[optB88-vdW] Nb3B2 [P4/mbm, no. 127]: N(E) within ~0.4 eV of E_F = 0.313 states/eV per atom
[TM] Hf10PtSb5 [C2], neutral Hf vacancy (15-fold site), 32-atom cell: N(E) within ~0.4 eV of E_F = 0.712 states/eV per atom
[HSEsol] TiRu2Pt2Al3 [P4mm]: N(E) within ~0.4 eV of E_F = 0.201 states/eV per atom
[r2SCAN+rVV10] Ti3GeN [Cmcm], neutral N interstitial, 30-atom cell: N(E) within ~0.4 eV of E_F = 0.496 states/eV per atom
[r2SCAN] ordered La4SbSe2.75S0.25 [Fmm2, no. 42]: N(E) within ~0.4 eV of E_F = 0.568 states/eV per atom
[HSE06] Nb4O5 [P42/nmc, no. 137], Lu-on-Nb substitution, 1 in 16: N(E) within ~0.4 eV of E_F = 0.121 states/eV per atom
[r2SCAN+SOC] La2CuZnSi2 [P-6m2], neutral Si vacancy (next to 3 Zn), 24-atom cell: N(E) within ~0.4 eV of E_F = 0.679 states/eV per atom
[OFR2] Nb4CoAs [P4/mcc, no. 124]: N(E) within ~0.4 eV of E_F = 0.810 states/eV per atom
[PBEsol] RuCoNi2Si8 [Fmmm, no. 69], Cu-on-Ni substitution, 1 in 4: N(E) within ~0.4 eV of E_F = 0.276 states/eV per atom
[optB86b-vdW] HfZrNi4 [F-43m], neutral Hf-on-Zr antisite, 24-atom cell: N(E) within ~0.4 eV of E_F = 0.903 states/eV per atom
[r2SCAN+D3(BJ)-ATM] YCu4Ga [Cmmm, no. 65], In-on-Ga substitution, 1 in 6: N(E) within ~0.4 eV of E_F = 0.459 states/eV per atom
[r2SCAN] YbMn2Ge2 [I4/mmm, no. 139] (remark: 4f moments left out): N(E) within ~0.4 eV of E_F = 0.497 states/eV per atom, spin polarization around the Fermi energy = -29.49 %, highest spin moment of any atom = 2.646 μ_B [experiment: ordered moment 3.03 μB (powder, for Mn, 10 K, neutron diffraction)]
[HSE06] Cd3Y3Au2Ag [P-62m, no. 189]: N(E) within ~0.4 eV of E_F = 0.566 states/eV per atom
[HSE06] Hf3In4 [P4/mbm, no. 127], Y-on-Hf substitution (10-fold site), 1 in 12: N(E) within ~0.4 eV of E_F = 0.500 states/eV per atom
[HSE06] V4AlSe8 [F-43m, no. 216], Sn-on-vanadium substitution, 1 in 8 (remark: doubtful: the cells may be in different spin or electronic states, so their differences needn't come from the stated change): N(E) within ~0.4 eV of E_F = 0.012 states/eV per atom, net spin magnetic moment per cell = 13 μ_B, highest spin moment of any atom = 1.988 μ_B
[optB88-vdW] Ca6Pd5Ag [Cmmm, no. 65], neutral Ca vacancy (next to 2 Ag, 6 Ca and 6 Pd), 36-atom cell: N(E) within ~0.4 eV of E_F = 0.378 states/eV per atom
[HSEsol] SmCoSi3 [Fmm2]: N(E) within ~0.4 eV of E_F = 0.353 states/eV per atom, highest spin moment of any atom = 5.295 μ_B
[PBEsol] ordered Ge0.5Si3.5C [R3m, no. 160]: N(E) within ~0.4 eV of E_F = 0.127 states/eV per atom
[MS0] La3BiO [R-3m, no. 166]: N(E) within ~0.4 eV of E_F = 1.029 states/eV per atom
[PBEsol] Mg2La3Al7 [R-3m], Zn substituting for Al (7-fold site), 1 in 28: N(E) within ~0.4 eV of E_F = 0.437 states/eV per atom
[PBEsol] K3TiNb2O9 [P-3m1, no. 164], neutral O vacancy (next to 1 Nb and 1 Ti), 30-atom cell: N(E) within ~0.4 eV of E_F = 0.000 states/eV per atom
[OFR2] ordered Hf0.125Zr0.875N [P-6m2, no. 187], C-on-N substitution (site 2 of 4), 12.5% C: N(E) within ~0.4 eV of E_F = 0.264 states/eV per atom
[r2SCAN] Ba2AuAg3Sn4 [C222, no. 21]: N(E) within ~0.4 eV of E_F = 0.446 states/eV per atom
[PBEsol] Y3RhPd2Sn3 [P31m], Ge substituting for Sn, 1 in 9: N(E) within ~0.4 eV of E_F = 0.367 states/eV per atom
[optPBE-vdW] Mg2LaPt2 [P2/m, no. 10], Sn-on-Mg substitution, 1 in 12: N(E) within ~0.4 eV of E_F = 0.549 states/eV per atom
[PBEsol] Sr2MgAg3Al4 [P-4m2], neutral Ag interstitial, 30-atom cell: N(E) within ~0.4 eV of E_F = 0.500 states/eV per atom
[LDA] Ca2MgInO [P4/mmm, no. 123]: N(E) within ~0.4 eV of E_F = 0.321 states/eV per atom
[PBEsol] La6RhP2S3 [C2/m, no. 12], neutral S vacancy (site 2 of 2), 36-atom cell: N(E) within ~0.4 eV of E_F = 0.560 states/eV per atom
[r2SCAN] Y2Pt4Al3Sn [C222, no. 21], Ir-on-Pt substitution (site 1 of 3), 1 in 12: N(E) within ~0.4 eV of E_F = 0.414 states/eV per atom
[PBEsol] HfRuGa5 [P4/mmm, no. 123]: N(E) within ~0.4 eV of E_F = 0.364 states/eV per atom
[r2SCAN+rVV10] Ni2Al9 [P21/c, no. 14], neutral Ni vacancy, 44-atom cell: N(E) within ~0.4 eV of E_F = 0.317 states/eV per atom
[rVV10] Ta2NbMoSe8 [P-6m2, no. 187], Sb-on-Nb substitution, 1 in 4: N(E) within ~0.4 eV of E_F = 0.524 states/eV per atom